First-principles data

When C8H4N2O2 (P21/c) is measured, the volume is 10.21 Å³/atom (173 K, diffraction).
Task: estimate the HSE06+D3 result for C8H4N2O2 [P2_1/c].
Answer: volume 10.8 Å³/atom

Q: What does r2SCAN+rVV10 give for MoTe8Ti2Zr [P2/m] (remark: doubtful)?
A: The volume is 28.1 Å³/atom.

Task: estimate the PET-OMat-S (machine-learned potential) result for Mo2Ni [I4/mcm].
Answer: volume 14.1 Å³/atom

In the lab, C5H3ClN2O2 (P1) at ambient pressure shows a volume of 11.50 Å³/atom (100 K, diffraction).
Q: What does rVV10 give for C5H3ClN2O2 [P1] (at 8 GPa)?
A: The volume is 8.9 Å³/atom.